Calculated properties

MnC₁₈N₅H₁₆O₄ [P1̄], +4.5% [001] uniaxial strain by r2SCAN+rVV10 (remark: without LO-TO splitting) => highest phonon wavenumber at q = 0 (without LO–TO splitting) 3189 cm-1
Cu3In2Ag [Amm2] by PET-OMAD-S (machine-learned potential) (remark: without LO-TO splitting) => highest phonon wavenumber at q = 0 (without LO–TO splitting) 189 cm-1
CO₂-I by HSE06+D3 (remark: without LO-TO splitting) => highest phonon wavenumber at q = 0 (without LO–TO splitting) 2455 cm-1; vs measured: CO2 (alpha-CO2 (cubic), Pa-3): highest zone-centre phonon 2344 cm⁻¹ (film, 65 K, infrared transmission spectroscopy)
SrAt₂ [P3̄m1] by rev-vdW-DF2 (remark: without LO-TO splitting) => highest phonon wavenumber at q = 0 (without LO–TO splitting) 129 cm-1
AlZnAsSe [R3m] by DFT-r2SCAN (remark: without LO-TO splitting) => highest phonon wavenumber at q = 0 (without LO–TO splitting) 366 cm-1
LuScLa₂O₆ [Pm] by MACE-MPA-0 (machine-learned potential) (remark: without LO-TO splitting) => highest phonon wavenumber at q = 0 (without LO–TO splitting) 569 cm-1
CoMnF₆ [R3̄] by MACE-MPA-0 (machine-learned potential) (remark: not the ground state; without LO-TO splitting) => highest phonon wavenumber at q = 0 (without LO–TO splitting) 524 cm-1
RuNiAl [Cmcm] by MACE-MPA-0 (machine-learned potential) (remark: without LO-TO splitting) => highest phonon wavenumber at q = 0 (without LO–TO splitting) 337 cm-1